First-principles data

CuMnTeO6 (space group P42nm) was studied in r2SCAN, where its magnetization equals 0.25 T and its spin polarization P at the Fermi energy equals 100 %.
Within r2SCAN+rVV10, UOBr2 (space group Cm) is found to have a magnetization of 0.25 T.
Ti3Te5 (space group #2) was studied in r2SCAN+rVV10, where its magnetization equals 0.061 T and its spin polarization P at the Fermi energy equals 42 %.
Co2FeGa (space group #225) was studied in r2SCAN, where its magnetization equals 1.32 T and its spin polarization P at the Fermi energy equals 6 %. Measurements on Co2FeGa (Fm-3m) find a net moment of 1.26 μB/atom.
Within r2SCAN, MgV6O15 (space group #8) is found to have a magnetization of 0.087 T and a spin polarization P at the Fermi energy of 95 %.
γ′-Fe3PtN was studied in r2SCAN, where its magnetization equals 1.79 T and its spin polarization P at the Fermi energy equals -71 %. Measurements on it find a saturation moment per atom of 1.58 μB (fcc).
Fe6SnSi (space group #123) was studied in r2SCAN, where its magnetization equals 1.74 T and its spin polarization P at the Fermi energy equals -45 %.
UHTeBr (space group R3m) was studied in r2SCAN+rVV10, where its magnetization equals 0.24 T and its spin polarization P at the Fermi energy equals 100 %.